Simulation summary

[r²SCAN+D3(BJ)] Pt2SSe3 in #8: length of lattice vector a = 12.26 Å, unit-cell edge length b = 3.681 Å, length of lattice vector c = 6.374 Å, ρ_calc = 8.907 g/cm3, mean nearest-neighbour (NN) spacing = 2.456 Å, β (conventional cell) = 121.3 deg
[DFT-r2SCAN] Ga4AlP4As in #44, (010) plane strained biaxially by +1.6%: length of lattice vector a = 3.952 Å, unit-cell edge length b = 3.860 Å, length of lattice vector c = 27.92 Å, ρ_calc = 3.936 g/cm3, mean nearest-neighbour (NN) spacing = 2.388 Å, shortest Ga–X distance (X in the first shell) = 2.378 Å
[r²SCAN+rVV10] Fe2Ga2S5 in #164, -1.2% strain applied along the [11-20] axis (remark: not the ground state): length of lattice vector a = 3.623 Å, length of lattice vector c = 15.09 Å, ρ_calc = 4.016 g/cm3, mean nearest-neighbour (NN) spacing = 2.317 Å, shortest Ga–X distance (X in the first shell) = 2.198 Å, largest Ga–ligand distance in the first coordination shell = 2.331 Å
[DFT-r2SCAN] IrAg2CuAl4 in #156, +0.8% strain applied along the [11-20] axis: length of lattice vector a = 4.219 Å, length of lattice vector c = 8.122 Å, ρ_calc = 7.641 g/cm3, mean nearest-neighbour (NN) spacing = 2.544 Å, shortest Cu–X distance (X in the first shell) = 2.438 Å, largest Cu–ligand distance in the first coordination shell = 2.908 Å
[DFT-r2SCAN] Si6GeSn5 in #156: length of lattice vector a = 4.181 Å, length of lattice vector c = 20.75 Å, ρ_calc = 4.411 g/cm3, mean nearest-neighbour (NN) spacing = 2.485 Å
[DFT-HSE06] CsNa2As in #166: length of lattice vector a = 5.062 Å, length of lattice vector c = 18.72 Å, ρ_calc = 3.044 g/cm3, mean nearest-neighbour (NN) spacing = 3.141 Å
[DFT-r2SCAN] In2NAs in #156: length of lattice vector a = 3.889 Å, length of lattice vector c = 6.563 Å, ρ_calc = 6.155 g/cm3, mean nearest-neighbour (NN) spacing = 2.297 Å, shortest In–X distance (X in the first shell) = 2.167 Å, largest In–ligand distance in the first coordination shell = 2.312 Å
[HSE06+D3] Mg2Al2S3Te2 in #164, (0001) plane strained biaxially by -1.6%: length of lattice vector a = 3.866 Å, length of lattice vector c = 16.22 Å, ρ_calc = 3.592 g/cm3, mean nearest-neighbour (NN) spacing = 2.407 Å, shortest Al–X distance (X in the first shell) = 2.161 Å, largest Al–ligand distance in the first coordination shell = 2.161 Å
[DFT-r2SCAN] HfZrZnGa in #22: length of lattice vector a = 6.055 Å, unit-cell edge length b = 6.125 Å, length of lattice vector c = 7.826 Å, ρ_calc = 9.264 g/cm3, mean nearest-neighbour (NN) spacing = 2.909 Å, mean Zr–neighbor distance (12 nearest neighbors) = 2.955 Å
[DFT-HSE06] K2MnCl4Br2 in I4/mmm, +1.2% biaxial strain in the (001) plane: length of lattice vector a = 7.188 Å, length of lattice vector c = 9.995 Å, ρ_calc = 2.796 g/cm3, mean nearest-neighbour (NN) spacing = 2.604 Å, shortest K–X distance (X in the first shell) = 3.574 Å, largest K–ligand distance in the first coordination shell = 3.594 Å
[DFT-r2SCAN] SrAl in #194: length of lattice vector a = 4.502 Å, length of lattice vector c = 16.96 Å, ρ_calc = 2.557 g/cm3, mean nearest-neighbour (NN) spacing = 3.030 Å [experiment: SrAl (phase not stated): density = 2.782 g/cm³ (X-ray density)]
[DFT-r2SCAN] NaPt3B in #191: length of lattice vector a = 5.552 Å, length of lattice vector c = 5.535 Å, ρ_calc = 13.91 g/cm3, mean nearest-neighbour (NN) spacing = 2.271 Å [experiment: a = 5.547, c = 5.504 Å (diffraction)]
[DFT-r2SCAN] Ruddlesden-Popper Ba2SnO4 in I4/mmm, +1.6% biaxial strain in the (001) plane: length of lattice vector a = 4.225 Å, length of lattice vector c = 13.16 Å, ρ_calc = 6.463 g/cm3, mean nearest-neighbour (NN) spacing = 2.231 Å, shortest O–X distance (X in the first shell) = 2.050 Å, largest O–ligand distance in the first coordination shell = 2.113 Å [experiment: Ba2SnO4 (I4/mmm): density = 6.4 g/cm³ (nanostructure, experimental, nanocrystalline powder, hydrostatic in toluene); unstrained Ba2SnO4 (I4/mmm): a = 4.13, c = 13.27 Å (diffraction)]
[DFT-HSE06] K2VCl3F in #71 (remark: not the ground state): length of lattice vector a = 4.159 Å, unit-cell edge length b = 5.002 Å, length of lattice vector c = 16.10 Å, ρ_calc = 2.523 g/cm3, mean nearest-neighbour (NN) spacing = 2.570 Å
[DFT-r2SCAN] KAuSe2 in #127: length of lattice vector a = 7.777 Å, length of lattice vector c = 3.694 Å, ρ_calc = 5.857 g/cm3, mean nearest-neighbour (NN) spacing = 2.740 Å, shortest K–X distance (X in the first shell) = 3.483 Å, largest K–ligand distance in the first coordination shell = 3.889 Å [experiment: a = 7.699, c = 3.665 Å (diffraction)]
[DFT-r2SCAN] HfPd6Zn in #123, (001) plane strained biaxially by +0.75%: length of lattice vector a = 3.974 Å, length of lattice vector c = 7.722 Å, ρ_calc = 12.01 g/cm3, mean nearest-neighbour (NN) spacing = 2.759 Å, shortest Hf–X distance (X in the first shell) = 2.793 Å, largest Hf–ligand distance in the first coordination shell = 2.810 Å
[DFT-r2SCAN] Ca4Zn3HgAs4 in P1: length of lattice vector a = 5.492 Å, unit-cell edge length b = 7.879 Å, length of lattice vector c = 7.888 Å, ρ_calc = 5.054 g/cm3, mean nearest-neighbour (NN) spacing = 2.687 Å
[DFT-r2SCAN] zinc-blende CdTe in #216, under 4 GPa pressure: length of lattice vector a = 6.383 Å, ρ_calc = 6.130 g/cm3, mean nearest-neighbour (NN) spacing = 2.764 Å, shortest Te–X distance (X in the first shell) = 2.764 Å, largest Te–ligand distance in the first coordination shell = 2.764 Å, volume strain ε_V = -7.807 % [experiment: CdTe (cubic, F-43m) at ambient pressure: density = 5.8544 g/cm³ (single crystal, 298 K); CdTe (zincblende, F-43m) at ambient pressure: a = 6.482 Å (298 K)]
[DFT-r2SCAN] Al2PSb in #156, (0001) plane strained biaxially by +1%: length of lattice vector a = 4.142 Å, length of lattice vector c = 6.761 Å, ρ_calc = 3.416 g/cm3, mean nearest-neighbour (NN) spacing = 2.464 Å, shortest Sb–X distance (X in the first shell) = 2.606 Å, largest Sb–ligand distance in the first coordination shell = 2.672 Å
[DFT-PBEsol] CeCuGe in P63/mmc, -0.8% biaxial strain in the (0001) plane: length of lattice vector a = 4.166 Å, length of lattice vector c = 7.818 Å, ρ_calc = 7.807 g/cm3, mean nearest-neighbour (NN) spacing = 2.637 Å, shortest Ce–X distance (X in the first shell) = 3.099 Å, largest Ce–ligand distance in the first coordination shell = 3.099 Å [experiment: unstrained CeCuGe (P63/mmc): a = 4.302, c = 7.919 Å (diffraction)]
[DFT-r2SCAN] FrLuS2 in #194: length of lattice vector a = 4.019 Å, length of lattice vector c = 16.35 Å, ρ_calc = 6.712 g/cm3, mean nearest-neighbour (NN) spacing = 2.926 Å
[DFT-PBEsol] GdIr2Si2 in #139: length of lattice vector a = 4.044 Å, length of lattice vector c = 9.960 Å, ρ_calc = 12.19 g/cm3, mean nearest-neighbour (NN) spacing = 2.534 Å [experiment: a = 4.06, c = 9.93 Å (X-ray diffraction)]
[DFT-HSE06] Zn5S2SeTe2 in R3m, +1% uniaxial strain along [1-100]: length of lattice vector a = 4.111 Å, length of lattice vector c = 49.96 Å, ρ_calc = 4.975 g/cm3, mean nearest-neighbour (NN) spacing = 2.455 Å, shortest Te–X distance (X in the first shell) = 2.583 Å, largest Te–ligand distance in the first coordination shell = 2.658 Å
[DFT-r2SCAN] CaCoRuGe2 in #119: length of lattice vector a = 4.091 Å, length of lattice vector c = 10.20 Å, ρ_calc = 6.716 g/cm3, mean nearest-neighbour (NN) spacing = 2.538 Å